Within MACE-MPA-0 (machine-learned potential), Ir₂CoNi in C2/m (+1.5% uniaxial strain along [100]) is found to have an energy relative to the unstrained cell of 3.562 meV/atom and a uniaxial stress, positive in tension of 5.779 GPa. In₄NP₃ in Pmm2 was studied in DFT (PBEsol), where its theoretical band gap equals 0.00 eV. Within DFT (PBEsol), TiSb₂Rh₉ in P-3m1 (remark: without LO-TO splitting) is found to have a top optical phonon of 247 cm⁻¹. InAl₃AsSb₃ in Cm (at 1 GPa) was studied in HSE06 hybrid DFT, where its theoretical smallest direct gap equals 1.044 eV. Within r2SCAN meta-GGA, Mg₂Pb₃S₃Se₂ in R-3m (+2% biaxial strain in the (10-10) plane, other dimensions held) is found to have a theoretical smallest direct gap of 1.372 eV. LaAuOS in Cmme was studied in DFT (PBEsol) (remark: doubtful), where its mean electronic relative permittivity equals 9.358, its mean lattice thermal conductivity at 300 K equals 4.177 W/(m K), its mean lattice thermal conductivity at 300 K with a single isotope of each element equals 4.182 W/(m K) and its long-wavelength refractive index (mean over directions) equals 3.059. PtAuSn₄ in P4/mmm was studied in r2SCAN meta-GGA, where its theoretical band gap equals 0.00 eV. Hf₂N₂Se in P-3m1 was studied in DFT (PBEsol) (remark: without LO-TO splitting), where its top optical phonon equals 607 cm⁻¹. Within r2SCAN+D3(BJ), PdNb₂S₄Te₂ in C2/m is found to have a density of 5.748 g/cm³, a mean distance to the nearest neighbour of 2.467 Å, a lattice constant a of 12.89 Å, a lattice constant b of 3.322 Å, a lattice constant c of 10.02 Å and a β of the conventional cell of 114.5 °. PbMgSnHgTe₄ in P2/m was studied in r2SCAN meta-GGA (remark: doubtful: the cell and its end members may not have kept one structure), where its energy of mixing from PbSn2HgTe4 and PbMg2HgTe4 in the P2/m structure equals 17.24 meV/atom. ScV₃O₆ in R3 was studied in r2SCAN meta-GGA, where its energy of formation equals -2.92 eV per atom. Y₂Ir₃Ga in R-3m was studied in SCAN+rVV10, where its density of states within about 0.2 eV of the Fermi level equals 0.564 states/eV per atom. Within DFT (PBEsol), Fr₂KH₃ in I4/mmm is found to have an energy of formation of -0.13 eV per atom. CdHg₅S₂Te₄ in P3m1 was studied in DFT (PBEsol) (remark: without LO-TO splitting), where its top optical phonon equals 256 cm⁻¹. In₄Al₂AsSb₅ in P3m1 was studied in r2SCAN meta-GGA, where its lattice constant a equals 4.496 Å, its lattice constant c equals 22.00 Å, its density equals 5.161 g/cm³ and its mean distance to the nearest neighbour equals 2.707 Å. RbKSe₆At₂ in R3 was studied in DFT (PBEsol), where its mean electron mass equals 0.51 electron masses. Within HSE06 hybrid DFT, TaW₂Ga in P4/mmm is found to have a theoretical band gap of 0.00 eV. Pt₅Mg in P4/mmm was studied in r2SCAN meta-GGA, where its density of states within about 0.2 eV of the Fermi level equals 1.148 states/eV per atom. arsenic monoselenide (AsSe) in C2/m (on the lattice of AuSe) was studied in rVV10, where its mean distance to the nearest neighbour equals 2.910 Å and its mean distance from the As site to its first shell of neighbours equals 2.910 Å. BaCaIr₂Ge₆ in Amm2 was studied in r2SCAN meta-GGA, where its density of states within about 0.2 eV of the Fermi level equals 0.365 states/eV per atom. Within PET-OMat-S (machine-learned potential), WNb₃Si₃Ge in Pm is found to have a shear modulus (Hill average) of 38.74 GPa, a Young's modulus (Hill average) of 107.6 GPa, a Poisson's ratio (Hill average) of 0.389, a longitudinal speed of sound in a polycrystal of 5.205 km/s, a transverse speed of sound in a polycrystal of 2.217 km/s and an elastic Debye temperature of 294.2 K. Within DFT (PBEsol), Ga2PN in P4/mmm (+2.4% biaxial strain in the (001) plane) (remark: without LO-TO splitting) is found to have a top optical phonon of 423 cm⁻¹. Experiment gives GaSb (F-43m) a highest zone-centre phonon of 225.6 cm⁻¹ (zinc blende, Raman scattering). zinc-blende gallium(III) antimonide was studied in DFT (PBEsol) (remark: without LO-TO splitting), where its top optical phonon equals 219 cm⁻¹. TaOs₂In in Fm-3m was studied in MACE-MPA-0 (machine-learned potential), where its volume equals 16.2 Å³ per atom.